Calculated properties

NiCu2SiO4 [P2/m], +1.6% [001] uniaxial strain | PBE0 (remark: without LO-TO splitting) | highest zone-center phonon: 788 cm⁻¹
GaAu2Y3 [P4/mmm], +0.75% [100] uniaxial strain | MACE-MPA-0 (machine-learned potential) (remark: without LO-TO splitting) | highest zone-center phonon: 143 cm⁻¹
ordered In0.6Al0.4As [R3m], under 1 GPa | DFT-PBEsol (remark: without LO-TO splitting) | highest zone-center phonon: 364 cm⁻¹
AlMoV4 [P4/mmm], under 2 GPa | DFT (r2SCAN) (remark: without LO-TO splitting) | highest zone-center phonon: 356 cm⁻¹
ordered Ta0.5Nb0.5OBr2I [Cm], +0.8% [001] uniaxial strain | rVV10 (remark: without LO-TO splitting) | highest zone-center phonon: 425 cm⁻¹
AgTi6Te2 [P-62m] | DFT-PBEsol (remark: without LO-TO splitting) | highest zone-center phonon: 290 cm⁻¹
Lu2PbI2 [R-3m], -1.5% biaxial strain in the (0001) plane | r²SCAN+D3(BJ) (remark: without LO-TO splitting) | highest zone-center phonon: 146 cm⁻¹
Zr4RhCu [Cmmm] | DFT-PBEsol (remark: without LO-TO splitting) | highest zone-center phonon: 230 cm⁻¹
rock salt InN [Fm-3m], +3% [110] uniaxial strain | DFT (r2SCAN) (remark: without LO-TO splitting) | highest zone-center phonon: 336 cm⁻¹; vs lab value: InN (F-43m): highest zone-centre phonon = 457 cm⁻¹ (film, Raman scattering)
Cr3Si-type SnMo3, -3% biaxial strain parallel to (001) | HISS (remark: without LO-TO splitting) | highest zone-center phonon: 293 cm⁻¹
Tl2SCl6 [Immm] | DFT-PBEsol (remark: without LO-TO splitting) | highest zone-center phonon: 344 cm⁻¹
ordered Mg0.2Hg0.4Zn0.4Te [I-4m2] | DFT-PBEsol (remark: without LO-TO splitting) | highest zone-center phonon: 278 cm⁻¹
Mn2P [I4/mcm] | DFT (r2SCAN) (remark: without LO-TO splitting) | highest zone-center phonon: 501 cm⁻¹
InGaAsP [P-4m2] | HISS (remark: without LO-TO splitting) | highest zone-center phonon: 367 cm⁻¹
ScTaO4 [C2/m] | hybrid DFT (HSE06) (remark: without LO-TO splitting) | highest zone-center phonon: 887 cm⁻¹
ZnGeN2 [R3m] | DFT (r2SCAN) (remark: without LO-TO splitting) | highest zone-center phonon: 793 cm⁻¹; vs lab value: ZnGeN2 (Pna21): highest zone-centre phonon = 785.9 cm⁻¹ (single crystal, polarized micro-Raman)
Al2ScN3 [Immm] | DFT (r2SCAN) (remark: without LO-TO splitting) | highest zone-center phonon: 688 cm⁻¹
Al2B4N5As [R3] | DFT (r2SCAN) (remark: without LO-TO splitting) | highest zone-center phonon: 1178 cm⁻¹
W5Nb2 [R-3m], +1% equibiaxial strain in (0001), other strain components zero | hybrid DFT (HSE06) (remark: doubtful: differences from other cells or methods may come from unequal k-meshes, smearings or other settings; without LO-TO splitting) | highest zone-center phonon: 243 cm⁻¹
GaPSSe3 [P1] | AM05 (remark: without LO-TO splitting) | highest zone-center phonon: 507 cm⁻¹
Cu2SrF6 [P-31m] | DFT-PBEsol (remark: without LO-TO splitting) | highest zone-center phonon: 429 cm⁻¹
B19 IrW, -2.25% equibiaxial strain in (010), other strain components zero | DFT (r2SCAN) (remark: without LO-TO splitting) | highest zone-center phonon: 213 cm⁻¹
Mo2V [I4/mmm] | rev-vdW-DF2 (remark: without LO-TO splitting) | highest zone-center phonon: 298 cm⁻¹
AlCoMn2 [P4mm] | MACE-MPA-0 (machine-learned potential) (remark: without LO-TO splitting) | highest zone-center phonon: 289 cm⁻¹